At the DFT (LDA) level, the (11-20) surface of Pb2PF in R-3m (6.2 Å film) shows a work function of 4.53 eV.
According to PET-OMat-S+D3(BJ) (machine-learned potential), a free-standing 2D crystal of ordered Zr$_{0.75}$Hf$_{0.25}$Se$_2$ in No. 25 (2 layers) has a cleavage energy of 0.37 J/m2.
At the MACE-MPA-0+D3(BJ) (machine-learned potential) level, ordered In$_{0.8}$Ga$_{0.2}$As in No. 44 shows a volume of 27.6 Å³/atom.
At the DFT-r2SCAN level, the (100) surface of Al2NP in P-4m2 (12.4 Å film) shows an ionization energy of 4.99 eV.
According to DFT-PBE, the (010) facet of Ta$_2$GeTe in No. 44 (7.2 Å film) has a density of states within about 0.2 eV of the Fermi level of 0.533 states/eV per atom.
At the PET-OMat-S (machine-learned potential) level, NbWSi4 in Cmmm shows a formation energy of -0.39 eV/atom.
At the DFT-PBEsol level, the (100) facet of TiSi in No. 65 (7.2 Å film) shows a surface energy of 1.76 J/m2.
According to DFT (LDA), Ge$_2$SiP$_3$ in No. 8 (remark: doubtful: the gap is so narrow that the bands may be inverted) has a mean electron effective mass of 0.26 m_e.
At the DFT-PBE level, a neutral Hf-site vacancy in Hf$_2$TaC$_3$ in No. 139 (30-atom cell) shows a density of states within about 0.4 eV of the Fermi level of 0.247 states/eV per atom.
At the DFT-PBEsol level, the (100) facet of AlPO$_4$ in No. 82 (5.1 Å film) shows a mean distance to the nearest neighbour of 1.577 Å, a distance between the film's outermost nuclei of 2.353 Å and a shortest distance between two atoms of 1.534 Å.
At the DFT-PBEsol level, the (010) facet of ordered GeS$_{0.5}$Te$_{0.5}$ in No. 8 (17.9 Å film) shows a surface energy of 0.35 J/m2.
At the DFT-PBE level, ordered Na$_{0.5}$Li$_{0.5}$GeSiN$_3$ in No. 8 shows a longitudinal speed of sound in a polycrystal of 8.402 km/s, a transverse speed of sound in a polycrystal of 4.914 km/s and an elastic Debye temperature of 722.6 K.
According to DFT-PBE, a sheet of TaSnSe4 in C2/m (1 layer) has a density of states within about 0.2 eV of the Fermi level of 0.273 states/eV per atom.
According to DFT-PBE, ordered Sc$_{0.5}$In$_{0.5}$N in No. 123 has a lattice constant a of 3.255 Å, a lattice constant c of 4.660 Å, a density of 6.317 g/cm³, a mean distance to the nearest neighbour of 2.302 Å and a mean distance from In to its 6 nearest neighbours of 2.311 Å.
According to r2SCAN+SOC, a neutral P-site vacancy in ordered TaAs$_{0.5}$P$_{0.5}$ in No. 44 (36-atom cell, from the pure elements) (remark: doubtful: it includes the strain energy of another functional's geometry) has a formation energy of 4.71 eV.
At the PET-OMAD-S+D3(BJ) (machine-learned potential) level, MoSeTe in R3m shows an elastic constant C44 of 25.69 GPa and a Poisson's ratio (Hill average) of 0.255.
According to WC, a neutral O vacancy (site 2 of 4) in MgZn2O3 in C2/m (24-atom cell) has a theoretical widest gap near the Fermi level of 1.193 eV and a theoretical gap between filled and empty levels of 1.193 eV. As measured, MgZn2O3 (alloy, P63mc) has a band gap of 3.99 eV (film, optical transmission).
At the SevenNet-l3i5 (machine-learned potential) level, Nb$_2$MoCo$_9$ in No. 160 shows an elastic constant C44 of 52.47 GPa and a highest zone-centre vibration of the computed cell of 285.7 cm⁻¹.
At the DFT-HSE06 level, the (11$\bar{2}$0) facet of SnGe$_2$S$_3$ in No. 156 (7.7 Å film) shows a theoretical smallest direct gap of 1.454 eV.
According to DFT (LDA), the (11$\bar{2}$0) facet of ordered ZnS$_{0.5}$Se$_{0.5}$ in No. 156 (9.6 Å film) has an electron affinity of 3.84 eV.
According to DFT-r2SCAN, the (11$\bar{2}$0) facet of ordered Mg$_{0.5}$Zn$_{0.5}$O in No. 160 (6.5 Å film) (remark: doubtful: it includes the strain energy of another functional's geometry) has a surface energy of 1.29 J/m2.
At the DFT-PBE level, Al substituting for Si (next to 2 C) in Si4CGe3 in Amm2 (1 in 16) shows a lattice constant a of 3.736 Å, a lattice constant b of 7.529 Å, a lattice constant c of 10.72 Å, a mean distance from the doped site to its 2 nearest neighbours of 2.269 Å and a change in volume per atom of 0.099 %.
According to PET-OMAD-S+D3(BJ) (machine-learned potential), a neutral Ir-on-Si antisite in IrSi in P213 (32-atom cell, Ir-rich) has a formation energy of 1.34 eV.
According to PBE+D3(BJ), a free-standing 2D crystal of ordered W$_{0.25}$Mo$_{0.75}$S$_2$ in No. 6 (2 layers) (remark: doubtful) has an electron affinity of 4.08 eV.
According to HSE06@PBE, Ga$_3$P$_2$As in No. 44 has a theoretical smallest direct gap of 2.211 eV.
According to vdW-DF-cx, the (001) surface of rock-salt LuBi in Fm-3m (9.2 Å film) has a surface energy of 0.76 J/m2.
According to DFT (LDA), ordered Ru$_2$Ge$_{0.5}$Si$_{0.5}$ in No. 31 has a density of states within about 0.4 eV of the Fermi level of 0.822 states/eV per atom.
At the DFT-PBE level, the (10$\bar{1}$0) facet of NiAs-type NiBi (7.1 Å film) (remark: doubtful: it includes the strain energy of another functional's geometry) shows a surface energy of 0.66 J/m2.
At the DFT (LDA) level, the (11$\bar{2}$0) facet of InGaNAs in No. 160 (5.6 Å film) shows an ionization energy of 5.20 eV.
According to DFT-PBE, PbSnSSe in No. 160 has a theoretical band gap of 0.15 eV.
According to DFT-r2SCAN, the (11$\bar{2}$0) facet of TiMoN$_2$ in No. 194 (4.3 Å film) has a density of states within about 0.2 eV of the Fermi level of 0.701 states/eV per atom.
At the DFT-PBEsol level, Mg$_3$SiGe$_2$N$_6$ in No. 157 shows a volume of 11.6 Å³/atom.